{"compound": "substitutional rhodium on an tantalum site in a-TaC", "system": "mean over sites", "method": "RPBE on r²SCAN geometries", "remark": "not checked against measurements; a learned potential made the glass; some hops don't start from their lowest state; sites were chosen for an easy hop of the host's atom", "binding energy to a neighboring Ta vacancy (positive = attractive) [eV]": -0.42, "activation energy of the vacancy hop relative to that of Ta itself (difference in barriers minus vacancy binding) [eV]": -0.32}
{"compound": "non-crystalline In₂O₃", "system": "O atom (neighbours In at 2.13 Å (which has 6 O), In at 2.19 Å (6 O), In at 2.25 Å (6 O), In at 2.28 Å (6 O)), defect-free, quenched sample 7, 1 eV broadening, energy scale calibrated to ZnO's measured peak", "method": "r²SCAN with a full core hole", "remark": "such values missed their lab check; a learned potential made the glass", "leading-edge position of the O K-edge XAS at σ_abs = 0.25 Mb [eV]": 531.43, "centroid energy of the O K-edge absorption spectrum between 528 and 548 eV [eV]": 538.12, "photon energy of the 1st of 2 absorption maxima at the oxygen K edge [eV]": 533.3, "O K-edge photoabsorption peak location (no. 2 of 2) [eV]": 537.9}
{"compound": "a-InGaZnO (In:Ga:Zn = 3:1:2)", "system": "O atom (of those within 4 Å) whose 1s level changes most at an O vacancy holding one H (charge +1)", "method": "LAK ΔSCF on r²SCAN geometries", "remark": "not checked against measurements; a learned potential made the glass; some sites aren't minima in HSE06; some sites include a lasting rearrangement of the glass", "site-to-site variation (1σ) in the O 1s core-level shift across 21 sites [eV]": 0.42}
{"compound": "wurtzite-type GaN with calcium substituted on 12.5% and germanium on 12.5% of the cation sites", "system": "stress-free, one quasi-random Ga36Ca6Ge6N48 cell, lowest unconstrained path found for polarization reversal in 48 formula units", "method": "HSE06 on r²SCAN+rVV10 geometries", "remark": "not checked against measurements", "energy barrier to polarisation reversal, ΔEb [meV per formula unit]": 75.9}
{"compound": "bare Ti(0001) surface", "system": "ordered monolayer of the carboxylic acid C9H18O2 (R-COOH → RCOO* + ½ H2, R = octyl), 4.49 molecules per nm², 1 per cell", "method": "BEEF-vdW on rev-vdW-DF2 geometries", "remark": "not checked against measurements; r2SCAN+rVV10's magnetism here may be an artefact; a carboxylate has bent over, and binds through its carbon too; without spin, though the layer may be magnetic", "ΔE_rxn per molecule (vs uncoated surface + gas, negative if favourable) [eV]": -4.79}
{"compound": "tetragonal polymorph of Hf₀.₅Zr₀.₅O₂ (P42/nmc) with tin replacing 6.25% of the host cations", "system": "clamped to the polar phase's (111) plane at +2% biaxial strain, in its own lowest orientation, one quasi-random Hf15Zr15Sn2O64 cell", "method": "r²SCAN+rVV10", "remark": "not checked against measurements; the tetragonal cell is distorted, and is tetragonal only on average", "theoretical bandgap (counting any defect levels) [eV]": 4.5}
{"compound": "clean (100) surface of TiN", "system": "surface Ti atom (bonded to 5 N, and to Si of the adsorbate; level with the adsorbate-free surface's top heavy atom) beside the adsorbed product of the step Si2H6 → SiH3* + SiH3*, coverage 0.86 per nm²", "method": "r²SCAN+rVV10", "remark": "the product may have lower forms", "shortest Ti–N bond [Å]": 2.03, "max. Ti-N bond distance [Å]": 2.23, "Ti–Si bond length to the adsorbate [Å]": 2.65}
{"compound": "orthorhombic palladium monosilicide (PdSi)", "space_group": "Pnma, #62", "system": "MnP-type structure, axes b < a < c", "method": "RPBE", "lattice parameter a [Å]": 5.668, "length of lattice vector b [Å]": 3.467, "unit cell dimension c [Å]": 6.236, "measured": "a = 5.599, b = 3.381, c = 6.133 Å (diffraction, on the paper's own axes)"}
{"compound": "hydroxylated (001) surface of anatase TiO₂ with 4.7 terminal OH groups per nm²", "system": "Si atom (bonded to 3 O and C, and to O of the surface) of intact adsorbed Si(nPr)(OMe)3, coverage 0.78 per nm²", "method": "PBEsol ΔSCF on r²SCAN+rVV10 geometries", "remark": "not checked against measurements; the real surface's full reconstruction is left out", "core-level Si 2p3/2 binding-energy shift (relative to Si bonded to 3 O and C in gaseous Si(nPr)(OMe)3) [eV]": 0.16}
{"compound": "Ir(CH₂CHCH₂)* → Ir(CH₂CCH₂)* + H* on Ir(111) precovered with 5.8 N/nm²", "system": "1.03 nm² cell", "method": "r²SCAN+rVV10//rev-vdW-DF2", "remark": "this method puts whole depositions too far uphill", "reaction energy with each species adsorbed separately [eV]": 1.17}
{"compound": "the aqueous oxidation of the Ge-Si bond of GeH2(SiH3)-SiH3 (a cluster model of SiGe) by H2O2", "system": "4 further explicit waters, etchant at 1 mol/L, multistep oxidation", "method": "ωB97M-V/SMD//B3LYP-D4", "remark": "this method missed its lab check; no saddle was found, so a constrained structure stands in for it", "relative electronic energy of TS1 (Si–O bond forming, separated reactants = 0) [kJ/mol]": 48.5}
{"compound": "clean Ge(111)-2×2 with adatoms", "system": "reaction Si4H10(g) → Si2H5* + Si2H5* (dissociative adsorption; Si2H5 goes to the Ge rest atom and Si2H5 to the Ge adatom) at an adatom and the nearest rest atom (bare Ge and bare Ge), 1.66 nm² cell", "method": "transition-state theory on r²SCAN+rVV10", "remark": "this method missed its lab check on barriers", "log10 of the rate constant in s⁻¹ from the adsorbed state at 300 °C": 6.6, "log10 of the rate constant in s⁻¹ from the adsorbed state at 400 °C": 7.4, "log10 of the rate constant in s⁻¹ from the adsorbed state at 500 °C": 8.0}
{"compound": "hexagonal molybdenum monocarbide (MoC)", "space_group": "P-6m2, #187", "system": "substitutional W on the Mo site (W_Mo)", "method": "PBEsol on r²SCAN geometries", "remark": "not checked against measurements", "solution energy of W relative to bulk W and bulk Mo [eV]": -0.04}
{"compound": "Cl/Ru(10-10) with 2.2 Cl atoms nm⁻² adsorbed on the originally clean surface", "system": "0.92 nm² cell", "method": "RPBE//r²SCAN+rVV10", "remark": "its electronic state is in doubt; r2SCAN+rVV10 missed its lab check on level shifts; r2SCAN+rVV10's magnetism here may be an artefact", "work function Φ [eV]": 4.95, "change in surface work function compared with the surface before modification [eV]": 0.38}
{"compound": "ferroelectric o-phase (Pca21) HfO₂ (111) layer between two grounded Ru (0001) contacts", "system": "10 cation planes thick, hcp Ru strained to fit the film, abrupt single-domain model, polarization counted from cubic fluorite, at the interface that the polarization points toward", "method": "r²SCAN+rVV10", "remark": "not checked against measurements", "number of contacts from film O to electrode Ru, normalized by interface area [per nm²]": 6.7, "shortest O(film)–Ru(electrode) distance [Å]": 2.05, "average O(film)–Ru(electrode) bond length [Å]": 2.10, "number of contacts from film Hf to electrode Ru, normalized by interface area [per nm²]": 31.2, "shortest Hf(film)–Ru(electrode) distance [Å]": 2.97, "average Hf(film)–Ru(electrode) bond length [Å]": 3.35}
{"compound": "rhombohedral yttrium oxyfluoride", "system": "substitutional Pt on the Y site (Pt_Y)", "method": "HSE", "remark": "a further charge may be stable", "q_min (lowest stable charge state) [e]": -3}
{"compound": "non-crystalline HfO₂ layer over a non-crystalline In₃GaZn₂O₈ underlayer", "system": "interstitial O (charge -2; 2.7 Å into the amorphous HfO2 from the interface; nearest its centre are O at 0.0 Å, Hf at 2.1 Å and Hf at 2.1 Å) in a stack", "method": "PBEsol on HSE06 geometries", "remark": "atoms' shifts narrowly missed their lab check; one small model of the interface; includes a wider rearrangement of the stack; atoms move off their sites", "average initial-state Hf 4f BE shift due to the defect for 2 atoms 2.1 Å from its center [eV]": -0.38, "defect-induced Hf 4f BE shift in the initial-state approximation (one atom, 2.3 Å from the defect center) [eV]": -0.66, "defect-induced O 1s BE shift without final-state effects (one atom 2.6 Å from the defect center, lower signed value of the 2 site types there) [eV]": -0.47, "initial-state O 1s BE shift due to the defect for the atom with the higher of 2 distinct values 2.6 Å from its center [eV]": -0.31, "defect-induced O 1s BE shift without final-state effects (one atom 2.7 Å from the defect center, lower signed value of the 2 site types there) [eV]": -0.87, "initial-state O 1s BE shift due to the defect for the atom with the higher of 2 distinct values 2.7 Å from its center [eV]": -0.42}
{"compound": "TiN(001)/amorphous Ta₂O₅/TiN(001) with an excess of 5.2 O atoms nm⁻²", "system": "O atom (bonded to 1 Al at 1.79 Å and 1 Ta at 1.87 Å with an angle of 144°; bonded to the added Al; 2.0 Å into the amorphous Ta2O5 from the electrode's outer plane) at Al on Ti's site (0.3 Å outside the electrode's outer plane) in a stack", "method": "r²SCAN ΔSCF", "remark": "atoms' shifts narrowly missed their lab check; one small model of the interface", "O 1s core-level shift (CLS) referenced to the same atom in the defect-free cell [eV]": 0.15}
{"compound": "(0001)-oriented wurtzite-type Al₀.₆₇Sc₀.₃₃N between Ru(0001) electrodes at zero bias", "system": "8 cation planes thick, ordered alloy with zigzag chains of the rarer cation, hcp Ru strained to fit the film, abrupt single-domain model, with 1/3 N added for each outermost cation at its top interface, polarized toward the top interface", "method": "PBEsol on r²SCAN+rVV10 geometries", "remark": "not checked against measurements; includes any change in the interface's reconstruction", "nitrogen addition energy measured from the stoichiometric interface, with an uncorrected N₂ reference at 0 K [eV per N added]": -1.17}
{"compound": "a-InGaZnO (In:Ga:Zn = 2:1:3)", "system": "O atom (neighbours Ga at 1.90 Å (which has 4 O), Zn at 2.00 Å (4 O), Zn at 2.08 Å (4 O), In at 2.45 Å (6 O), Zn at 2.50 Å (5 O)), defect-free, quenched sample 4", "method": "r²SCAN ΔSCF", "remark": "not checked against measurements; a learned potential made the glass", "ΔBE(O 1s) relative to the O mean in the defect-free film [eV]": 0.47}
{"compound": "hydroxylated α-Al₂O₃ (0001) facet with bridge-bonded OH at a surface concentration of 15.3/nm²", "system": "Ta atom (in Br5Ta; bonded to 5 Br, and to O of the surface) of reacted TaBr5 (turned into Br5HOTa (with OH from the slab, with no bond to the surface)), coverage 0.73 per nm²", "method": "PBEsol ΔSCF on r²SCAN+rVV10 geometries", "remark": "its lab check passed, but had no case like this; its calibration, in a metal, may not carry over; other products may be lower; less sure, as electrons probably drifted into a level that the hole pulls down; less sure for a transition metal in a compound", "Ta 4f7/2 binding energy (referenced to the vacuum level of the adsorbate-free surface, calibrated to one measured line) [eV]": 30.02}
{"compound": "reaction Sc(MeCp)3* → Sc(MeCp)2* + (MeCp)* on Al/Sc-terminated Al3Sc(111) precovered with 6.9 CH3 per nm²", "system": "2.03 nm² cell", "method": "harmonic transition-state theory on r²SCAN+rVV10//rev-vdW-DF2", "remark": "the same calculation in rev-vdW-DF2 missed its lab check on clean surfaces' barriers; only an estimate, as no saddle converged; may be too fast, as any rise to the separated fragments isn't counted", "log10(k1/s⁻¹), forward step, T = 200 °C": -8.5, "log10(k1/s⁻¹), forward step, T = 300 °C": -4.8, "log10(k1/s⁻¹), forward step, T = 400 °C": -2.2, "log10(sr) at 300 °C, with sr the reactive sticking coefficient without blocking by the layer": -18.6}
{"compound": "gas-phase dissociative ionization e⁻ + BMe3(OMe2) → BMe2(OMe2)⁺ + CH3 + 2 e⁻", "method": "PBE0-D3(BJ)//ωB97X-D3(BJ)", "remark": "not checked against measurements", "Eth (thermochemical, 0 K) [eV]": 8.32}
{"compound": "cubic rhodium (Rh)", "space_group": "Fm-3m, #225", "system": "substitutional K (K_Rh)", "method": "r²SCAN", "remark": "not checked against measurements", "heat of solution of K from bulk potassium [eV]": 4.35}